{"compound": "rock-salt LiCl", "method": "GGA-PBEsol", "static dielectric constant": 11.4, "lab value": "static permittivity 11.86 (293 K)"}
{"compound": "PbTiO3", "space_group": "P4mm", "method": "DFT-LDA", "remark": "doubtful", "static dielectric constant": 147.1, "lab value": "static permittivity 200 (ceramic, approximate)"}
{"compound": "LiBaP", "space_group": "P-62m, hexagonal", "system": "biaxially strained by +2.4% in the (0001) plane", "method": "GGA-PBEsol", "remark": "doubtful", "static dielectric constant": 28.7}
{"compound": "layered hexagonal ScN", "method": "r²SCAN", "static dielectric constant": 25.9, "lab value": "ScN (Fm-3m): static permittivity 29.5 (film, spectroscopic ellipsometry)"}
{"compound": "2H-SiC", "system": "uniaxial [0001] strain of +1%, laterally clamped", "method": "GGA-PBE", "static dielectric constant": 10.6, "lab value": "unstrained SiC (phase not stated): static permittivity 9.72 (300 K)"}
{"compound": "SrHfO3", "space_group": "Imma, orthorhombic", "method": "GGA-PBE", "static dielectric constant": 35.5, "lab value": "SrHfO3 (orthorhombic perovskite, Pnma): static permittivity 26.2 (300 K, parallel-plate capacitance)"}
{"compound": "AlNbO4", "space_group": "Pbcn, orthorhombic", "system": "biaxially strained by +2.4% in the (001) plane", "method": "GGA-PBEsol", "static dielectric constant": 90.8, "lab value": "unstrained AlNbO4 (C2/m): static permittivity 12 (ceramic, microwave frequency)"}
{"compound": "t-ZrO2", "method": "r²SCAN", "static dielectric constant": 55.4, "lab value": "static permittivity 26 (tetragonal, ceramic, 298 K, at 100 kHz)"}
{"compound": "rock-salt AgCl", "space_group": "Fm-3m, cubic", "system": "biaxially strained by +2% in the (001) plane", "method": "PBE+D3(BJ)", "static dielectric constant": 13.6, "lab value": "unstrained AgCl (Fm-3m): static permittivity 11.1"}
{"compound": "zinc-blende ZnS", "space_group": "F-43m, cubic", "system": "[001], [110] shear strain component = +2.4%", "method": "GGA-PBEsol", "static dielectric constant": 9.0, "lab value": "unstrained ZnS (F-43m): static permittivity 8.37 (300 K)"}
{"compound": "Mg2CdZn2O5", "space_group": "Imm2", "method": "r²SCAN", "static dielectric constant": 8.0}
{"compound": "LaScO3", "space_group": "P3m1", "method": "GGA-PBEsol", "static dielectric constant": 23.7, "lab value": "LaScO3 (Pnma): static permittivity 30 (298 K)"}
{"compound": "scheelite-type CaMoO4", "space_group": "I41/a, tetragonal", "method": "GGA-PBE", "static dielectric constant": 12.1, "lab value": "static permittivity 9.5 (scheelite, ceramic, microwave, 2% Mo excess, sintered at 1000 C)"}
{"compound": "ScInAlN3", "space_group": "P3m1, trigonal", "system": "biaxially strained by +0.5% in the (0001) plane", "method": "GGA-PBEsol", "static dielectric constant": 35.0}
{"compound": "Hg2ZnTe3", "space_group": "C2, monoclinic", "method": "GGA-PBEsol", "remark": "doubtful", "static dielectric constant": 29.8}
{"compound": "Cd4S3Se", "space_group": "P3m1", "method": "GGA-PBE", "remark": "doubtful", "static dielectric constant": 10.5}